Simulation summary

With DFT-HSE06, we obtain for Li₂S in P6̄2m a calculated E_g (direct) of 4.58 eV.

With r²SCANh, we obtain for WBaRa₂O₆ in Fm3̄m a calculated E_g (direct) of 3.96 eV and a ρ_calc of 8.20 g/cc.

Calculations on KTlSe2 in R-3m with DFT-HSE06 yield a calculated E_g (direct) of 1.01 eV.

Calculations on ThTl₂Cl₆ in C2/c with DFT-HSE06 yield a calculated E_g (direct) of 4.92 eV.

With DFT-HSE06, we obtain for MnCuLiS₂ in Fdd2 a calculated E_g (direct) of 2.97 eV and a ρ_calc of 3.46 g/cc.

Calculations on hydrophilite (CaCl₂) with r²SCAN+rVV10 yield a calculated E_g (direct) of 6.03 eV. When it is measured, the band gap is 10.5 eV (single crystal, XPS and quantum yield).

With DFT-HSE06, we obtain for K₂COS₂·2H₂O in C2 a calculated E_g (direct) of 4.00 eV.

Calculations on LaSeS in Immm with DFT-HSE06 yield a calculated E_g (direct) of 2.31 eV.

With DFT-r2SCAN, we obtain for SnBi₂BaS₅ in Cmcm a calculated E_g (direct) of 0.70 eV.

With DFT-r2SCAN, we obtain for Gd2O2Se in P-3m1 a calculated E_g (direct) of 2.56 eV. When it is measured, the band gap is 3.6 eV (powder).

With r²SCANh, we obtain for CuLiO₂ in C2/m a calculated E_g (direct) of 2.26 eV, a ρ_calc of 4.63 g/cc and an energy relative to competing phases of 29 meV/atom.

Calculations on CsC₂N₃ in P1 with r²SCAN+rVV10 yield a calculated E_g (direct) of 2.57 eV.